Crystal	Symmetry	System	Method	Remark	Result	measured
orthorhombic CCl2Se4	#33	-	PET-OMat-S+D3(BJ) (machine-learned potential)	-	Voigt–Reuss–Hill shear modulus 3.40 GPa; Young's modulus (Voigt–Reuss–Hill average) 9.35 GPa; Poisson's ratio (Voigt–Reuss–Hill average) 0.374	-
triclinic C8H7BrS2	#2	-	HSE06+D3	-	calculated lowest direct band-gap energy E_dir 2.244 eV	-
delafossite MnCuO2	#166	-	vdW-DF-C09	-	electronic DOS in a window of about ±0.2 eV centered on the Fermi energy 0.438 states/eV per atom; average Fermi velocity 1.954 10⁵ m/s; degree of spin polarisation around EF 98.02 %; largest local magnetic moment (spin contribution) 3.735 Bohr magnetons	MnCuO2 (triclinic low-temperature crednerite (C-1 setting), P-1): ordered moment 3.03 μB (for Mn, 4 K, neutron powder diffraction)
tetragonal CO2	#136	1 GPa	r2SCAN+rVV10	doubtful	atomic volume 12.5 Å³ per atom	CO2 (Pa-3) at ambient pressure: volume 14.82 Å³/atom (150 K, diffraction)